First-principles data

Task: estimate the optPBE-vdW result for RbK2NaBr4 (P2/m).
Answer: volume 35.7 Å3/atom

Q: What does PBEsol give for wurtzite zinc telluride (+4.5% uniaxial strain parallel to [0001])?
A: The volume is 28.7 Å3/atom.
As measured, unstrained ZnTe (P63mc) has a volume of 27.59 Å³/atom (diffraction).

Task: estimate the r2SCAN result for tetragonal Mn$_{3}$Ge (I4/mmm, No. 139) (biaxial ε$_{∥}$ = -0.5%, (100) plane) (remark: not the ground state).
Answer: volume 13.1 Å3/atom

Q: What does AM05 give for RhAl4 (R-3m)?
A: The volume is 15.2 Å3/atom.

Q: What does r2SCAN give for cubic MgTiNi$_{2}$ (Fm-3m, No. 225)?
A: The volume is 13.3 Å3/atom.

Task: estimate the EAM (force field) result for orthorhombic TiCu$_{5}$ (Cmmm, No. 65) (remark: doubtful: it relaxed to a cell whose proportions differ from the given one's by over 8%).
Answer: volume 13.1 Å3/atom

Q: What does mBEEF give for cubic LiScAuAl (F-43m, No. 216)?
A: The volume is 16.3 Å3/atom.

Task: estimate the PBEsol result for rhombohedral ordered HgS$_{0.5}$Se$_{0.5}$ (R3m, No. 160).
Answer: volume 27.1 Å3/atom